The (010) face of Ca₃Sc₂HfAs₆ (calcium scandium hafnium arsenide) [No. 12] (film 11.8 angstroms in thickness) was studied in HISS (remark: doubtful: this k-mesh is coarse for a metal), where its ionization energy equals 4.45 eV.

a silver aluminum selenide(101̄0) slab [No. 166] (film 6.4 angstroms in thickness) was studied in r²SCAN, where its ionization energy equals 4.84 eV.

Within r²SCAN, the (001) face of KSmF₄ (potassium samarium fluoride) [No. 62] (film 15.3 angstroms in thickness) is found to have an ionization energy of 5.29 eV.

A 2D sheet of VTe₂H [No. 160] (2 ML) was studied in HISS, where its ionization energy equals 5.37 eV.

The (112̄0) face of MgCdHg₃S₅ (magnesium cadmium mercury sulfide) [No. 160] (film 8.3 angstroms in thickness) was studied in r²SCAN, where its ionization energy equals 6.06 eV.

Within GGA-PBEsol, the (100) face of Fr₅AuBr₄ (francium gold bromide) [No. 139] (film 7.8 angstroms in thickness) is found to have an ionization energy of 4.24 eV.

Within GGA-PBEsol, the (112̄0) face of FrScSe₂ (francium scandium selenide) [No. 194] (film 10.0 angstroms in thickness) is found to have an ionization energy of 3.88 eV.

Within HISS+SOC, a sheet of Sb6S4Te5 [C2/m] (1 layer) is found to have an ionization energy of 5.70 eV.

a pyrite-type GeN₂(001) slab (film 7.0 angstroms in thickness) was studied in GGA-PBEsol, where its ionization energy equals 4.93 eV.

Within r²SCAN, the (101̄1) face of MgBe₂P₂ (magnesium beryllium phosphide) [No. 164] (film 14.0 angstroms in thickness) is found to have an ionization energy of 4.30 eV.

an InSbTe₄(010) slab [No. 12] (film 4.3 angstroms in thickness) was studied in mBEEF, where its ionization energy equals 4.53 eV.

Within rVV10, a sheet of TiGeTe4 [Cmc21] (1 layer) is found to have an ionization energy of 4.74 eV.

a zinc aluminum selenide(101) slab [No. 121] (film 14.6 angstroms in thickness) was studied in vdW-DF2, where its ionization energy equals 6.23 eV.

Within HISS, an ordered ZnSe₀.₂Te₀.₈(100) slab [No. 119] (film 6.4 angstroms in thickness) is found to have an ionization energy of 6.01 eV.

Within TASK, the (110) surface of AgSnSb [F-43m] (7.1 Å film) is found to have an ionization energy of 4.12 eV.

an orthorhombic cesium permanganate(001) slab (film 7.9 angstroms in thickness) was studied in LDA, where its ionization energy equals 7.38 eV.

Within r²SCAN, the (100) face of SrAu₂P (strontium gold phosphide) [No. 119] (film 8.7 angstroms in thickness) is found to have an ionization energy of 3.68 eV.

Within GGA-PBEsol, the (100) face of CdHg₂Zn₂Te₅ (cadmium mercury zinc telluride) [No. 5] (film 10.0 angstroms in thickness) is found to have an ionization energy of 5.32 eV.

A sheet of SnO2 [P-3m1] (1 layer) was studied in r²SCAN+D3(BJ), where its ionization energy equals 8.74 eV. In experiments on SnO2 (rutile, P42/mnm), the ionisation energy is 8.5 eV.

Within HSE, a Si atom occupying a P lattice site in a sheet of RhPCl₂ (1 of 9 replaced) (remark: doubtful: the cell's symmetry or starting geometry may have kept it from a lower structure) is found to have an ionization energy of 7.23 eV.

Within r²SCAN+D3(BJ), a sheet of VTeI [P21/m] (2 layers) is found to have an ionization energy of 5.29 eV.

Within SCAN+rVV10, the (100) face of LuAgTe₂ (lutetium silver telluride) [No. 113] (film 13.7 angstroms in thickness) is found to have an ionization energy of 5.58 eV.

Within r²SCAN, a K₂SCl₆(001) slab [No. 12] (film 11.1 angstroms in thickness) is found to have an ionization energy of 6.60 eV.

The (101) face of RaCd₂P₂ (radium cadmium phosphide) [No. 139] (film 12.2 angstroms in thickness) was studied in GGA-PBEsol, where its ionization energy equals 4.53 eV.